{"formula": "InScO3", "sg": "R32", "xc": "DFT-LDA", "mean electron mass [electron masses]": 0.34}
{"formula": "intermetallic Dy11Ni4In9", "sg": "#65", "xc": "DFT (PBE)", "energy of formation [eV per atom]": -0.54}
{"formula": "Zn3S2Se", "sg": "#8", "case": "-0.8% uniaxial strain along [100]", "xc": "DFT (PBEsol)", "mean electron mass [electron masses]": 0.15}
{"formula": "Mg2CdZnS4 (magnesium cadmium zinc sulfide)", "sg": "#121", "case": "-2.4% biaxial strain in the (001) plane", "xc": "DFT (PBE)", "strain normal to the (001) plane [%]": 3.191}
{"formula": "intermetallic Ru7Co", "sg": "#229", "xc": "DFT (PBEsol)", "remark": "doubtful", "density of states within about 0.2 eV of the Fermi level [states/eV per atom]": 2.246}
{"formula": "Mo2SSe3", "sg": "#156", "xc": "rev-vdW-DF2", "computed band gap [eV]": 0.54}
{"formula": "Cr3MoN2 (chromium molybdenum nitride)", "sg": "#44", "case": "on the lattice of Ti3MoN2", "xc": "DFT-LDA", "remark": "doubtful", "mean distance to the nearest neighbour [Å]": 1.970, "mean distance from the Cr site to its 3 nearest neighbours [Å]": 2.057}
{"formula": "MgTe (magnesium telluride)", "sg": "#225", "case": "+2% uniaxial strain along [111], other dimensions held", "xc": "GW (G₀W₀@PBEsol)", "computed band gap [eV]": 1.11, "measured": "unstrained MgTe (phase not stated): band gap = 3.5 eV (approximate value)"}
{"formula": "zinc-blende SiGe", "sg": "F-43m", "case": "-0.75% biaxial strain in the (001) plane", "xc": "GFN1-xTB (tight binding)", "energy relative to the unstrained cell [meV/atom]": 0.971, "mean in-plane stress, positive in tension [GPa]": -0.897}
{"formula": "BaPr2CoS5 (barium praseodymium cobalt sulfide)", "sg": "#140", "xc": "DFT (PBE)", "energy of formation [eV per atom]": -1.95}
{"formula": "wurtzite HgS", "case": "started as wurtzite", "xc": "DFT (PBEsol)", "elastic constant C44 [GPa]": 13.19, "energy relative to the P63mc (form 1) structure [meV/atom]": 0.83, "Poisson's ratio (Hill average)": 0.379, "longitudinal speed of sound in a polycrystal [km/s]": 3.264, "transverse speed of sound in a polycrystal [km/s]": 1.440, "elastic Debye temperature [K]": 164.3, "measured": "HgS (cinnabar, P3121): longitudinal speed of sound = 2.4 km/s, transverse speed of sound = 1.27 km/s; HgS (phase not stated): Debye temperature = 152 K (calorimetric, extrapolated to 0 K)"}
{"formula": "InScN2 (indium scandium nitride)", "sg": "#115", "xc": "DFT (PBE)", "hole mass (harmonic mean over directions) [m_e]": 1.157, "shear modulus (Hill average) [GPa]": 45.00, "Young's modulus (Hill average) [GPa]": 121.0, "elastic constant C11 [GPa]": 219.2, "elastic constant C12 [GPa]": 65.61}
{"formula": "Ti3AlB (titanium aluminum boride)", "sg": "#221", "xc": "DFT-LDA", "volume [Å³ per atom]": 14.8}
{"formula": "FeCo2CSn", "sg": "#123", "case": "+1.5% biaxial strain in the (001) plane, other dimensions held", "xc": "WC", "net moment [μB per atom]": 0.44}
{"formula": "W3MoS8 (tungsten molybdenum sulfide)", "sg": "#187", "case": "+1.5% shear strain between [1-100] and [0001]", "xc": "HSE06@PBE", "computed band gap [eV]": 1.30, "measured": "Mo0.25W0.75S2 (alloy, P63/mmc): optical gap = 1.9 eV (1 layer, reflectance contrast at room temperature)"}
{"formula": "intermetallic Cd3Pr", "sg": "#166", "case": "+1% biaxial strain in the (0001) plane", "xc": "PET-OMat-S (machine-learned potential)", "volume [Å³ per atom]": 25.2}
{"formula": "Te", "sg": "C2/m", "xc": "LAK", "volume [Å³ per atom]": 35.1, "measured": "Te (P3121): volume = 33.99 Å³/atom (diffraction)"}
{"formula": "InGa3P4 (indium gallium phosphide)", "sg": "#156", "xc": "TPSS", "mean electron mass [electron masses]": 0.16}
{"formula": "tetragonal GeO2", "case": "+2% biaxial strain in the (100) plane, other dimensions held", "xc": "DFT (PBE)", "remark": "doubtful", "mean electronic relative permittivity": 5.016, "long-wavelength refractive index (mean over directions)": 2.240, "measured": "unstrained GeO2 (P42/mnm): electronic permittivity = 4.1 (in the basal plane); unstrained GeO2 (crystalline, 6-coordinated Ge, P42/mnm): refractive index = 2.016 (at 589 nm, mean over crystal directions if anisotropic)"}
{"formula": "In3PSb2", "sg": "#139", "case": "at 1 GPa", "xc": "DFT-LDA", "volume [Å³ per atom]": 24.4}
{"formula": "SnSiC2", "sg": "#156", "xc": "DFT (PBEsol)", "energy of formation [eV per atom]": 0.41}
{"formula": "Sn2STe", "case": "sheet, +4% biaxial strain in its plane", "xc": "DFT (PBE)", "mean distance to the nearest neighbour [Å]": 2.709, "height between the outermost atoms [Å]": 2.873, "shortest distance from Sn to its first shell of neighbours [Å]": 2.545, "longest distance from Sn to its first shell of neighbours [Å]": 3.231}
{"formula": "O'3-NaNiO2", "sg": "C2/m", "xc": "vdW-DF2", "remark": "not the ground state", "net moment [μB per atom]": 0.00}
{"formula": "Sn2VSe6 (tin vanadium selenide)", "case": "atomically thin sheet", "xc": "DFT (PBE)", "computed band gap [eV]": 0.00}